DFT results

Na3Mn2BiO6 in C2, +1.5% biaxial strain in the (001) plane by hybrid DFT (HSE06) → theoretical lowest direct band-gap energy E$_{dir}$ 2.419 eV, maximum atom-resolved spin moment 3.762 μB
SrSi$_6$ in P4/mmm, #123 by rMS-RPBEl → E$_f$ 0.3 eV/atom
IrSe2 in R-3m by DFT (LDA) (remark: doubtful: the average over energy may be far from the value at the Fermi level itself, and can even change the other way) → average DOS within approximately ±0.2 eV of the Fermi level 0.808 states/eV per atom
C$_6$H$_{10}$INPbS$_2$ in P$\bar{1}$, #2 by r2SCAN+D3(BJ) → V/N 12 Å3/atom
Sr$_2$CdO$_3$ in I4/mmm, #139 by vdW-DF-C09 → V/N 15 Å3/atom
Ba$_2$CoUO$_6$ in Fm$\bar{3}$m, #225 by DFT (r2SCAN) → V/N 15 Å3/atom
Ir$_8$Ni in I4/mmm, #139, (110) plane strained biaxially by +2% by DFT (r2SCAN) → reflectance at 589 nm 75.83 %, refractive index at a wavelength of 589 nm 2.870, refractive index at a wavelength of 193 nm 0.896
C$_{14}$H$_4$Br$_{10}$ in P$\bar{1}$, #2, at a pressure of 3 GPa by DD-RSH-CAM → theoretical band-gap energy 4.4 eV
ordered Y$_2$Hf$_{0.5}$Zr$_{1.5}$O$_7$ in R$\bar{3}$m, #166, (0001) plane strained biaxially by +1.5% by DFT (r2SCAN) → lattice parameter along the a axis 7.519 Å, c-axis lattice parameter 17.97 Å, density 5.840 g/cc, mean distance to the closest neighbouring atom 2.135 Å, distance from oxygen to the closest atom in its first coordination shell 2.067 Å, longest O–neighbour distance in the first coordination sphere 2.290 Å
KMn$_4$As$_3$ in P4/mmm, #123 by PET-OMat-S (machine-learned potential) (remark: doubtful: it relaxed to a cell whose proportions differ from the given one's by over 8%; without LO-TO splitting) → highest optical phonon frequency at Γ 302 1/cm
Ru$_7$Ir in I4/mmm, #139 by DFT (PBEsol) → average DOS within approximately ±0.2 eV of the Fermi level 0.981 states/eV per atom
Al2SnI6 in R3 by HSE06+D3 → theoretical lowest direct band-gap energy E$_{dir}$ 2.958 eV
TiAu$_2$ in I4/mmm, #139, (110) plane strained biaxially by -1.5% by SOGGA → magnetic moment per atom 0.1 μB/atom
NbCuAl in Imma, #74 by DFT (r2SCAN) → V/N 15 Å3/atom
Mn$_2$O$_3$ in Ia$\bar{3}$, #206 by hybrid DFT (HSE06) (remark: doubtful: the run may have ended in a false, metastable or unconverged electronic or spin state) → theoretical band-gap energy 0.0 eV [measured: Mn2O3 (Ia-3): band gap = 1.4 eV (film, optical absorptance)]
ordered Ta$_{0.5}$Nb$_{0.5}$Au$_4$Ag in P4/mmm, #123 by DFT (r2SCAN) → average DOS within approximately ±0.4 eV of the Fermi level 0.447 states/eV per atom
Ti$_3$Ru$_3$GeSi$_2$ in P$\bar{6}$2m, #189 by DFT (PBEsol) → second-order elastic constant C$_{33}$ 253.4 GPa, second-order elastic constant C$_{44}$ 106.0 GPa, VRH Poisson's ratio 0.313, longitudinal sound velocity v$_l$ (polycrystalline) 6.677 km/s, transverse elastic wave velocity in the polycrystal 3.484 km/s, elastic Debye temperature θ$_D$ 478.1 K
AuBiS$_2$ in R$\bar{3}$m, #166 by SevenNet-0 (machine-learned potential) (remark: without LO-TO splitting) → highest optical phonon frequency at Γ 222 1/cm
Fe$_3$CoPd$_2$Ni$_6$ in P4mm, #99, (110) plane strained biaxially by +1% by DFT (PBEsol) → magnetic moment per atom 1.2 μB/atom
Al$_2$B$_4$As$_3$PSb$_2$ in Cm, #8, [010] axis strained uniaxially by -1.5% by hybrid DFT (HSE06) → longest Sb–neighbour distance in the first coordination sphere 2.278 Å, average Poisson strain 0.253 %
SrAl$_2$S$_4$ in I422, #97 by DFT (r2SCAN) → V/N 24 Å3/atom
C$_4$H$_9$AsO$_4$S in Pc, #7 by r2SCAN+D3(BJ) → E$_f$ -0.5 eV/atom
Zr2CoGe2 in C2/m, at 15 GPa by DFT (PBEsol) → average DOS within approximately ±0.2 eV of the Fermi level 0.543 states/eV per atom
Mo$_2$PtNiSi$_2$ in F$\bar{4}$3m, #216 by PET-OMat-S (machine-learned potential) (remark: without LO-TO splitting) → highest optical phonon frequency at Γ 330 1/cm
V$_2$InC in P6$_3$/mmc, #194 by DFT (PBEsol) → E$_f$ -0.4 eV/atom
Mn$_2$Ga$_2$Se$_5$ in P$\bar{3}$m1, #164 by r2SCAN+rVV10 (remark: not the ground state) → V/N 23 Å3/atom
La6GdSe8 in Fm-3m by PBEsol+U+SOC → magnetic moment per atom 0.5 μB/atom
W$_3$C in Pnma, #62, at the lattice parameters of Cr$_3$C by r2SCAN+rVV10 → average DOS within approximately ±0.4 eV of the Fermi level 0.362 states/eV per atom
La$_2$VNiO$_6$ in R$\bar{3}$, #148, (0001) plane strained biaxially by -1% by DFT (r2SCAN) (remark: not the ground state) → lattice parameter along the a axis 5.515 Å, c-axis lattice parameter 13.28 Å, density 6.888 g/cc, mean distance to the closest neighbouring atom 2.028 Å, distance from lanthanum to the closest atom in its first coordination shell 2.402 Å, longest La–neighbour distance in the first coordination sphere 2.402 Å
V$_6$GaFe in Pm$\bar{3}$, #200 by SCAN → theoretical band-gap energy 0.0 eV
SnI$_2$ in Pnma, #62 by GW (G0W0@LDA) → theoretical lowest direct band-gap energy E$_{dir}$ 2.839 eV [measured: SnI2 (layered 2H-PbI2 type (1T) monolayer, P-3m1): band gap = 2.94 eV (monolayer, film, scanning tunnelling spectroscopy)]
WTe2 in P63mc by r2SCAN+rVV10 → E$_f$ 0.1 eV/atom [measured: WTe2 (Pmn21): formation enthalpy = -38 kJ/mol (single crystal, 298.15 K, fluorine combustion calorimetry)]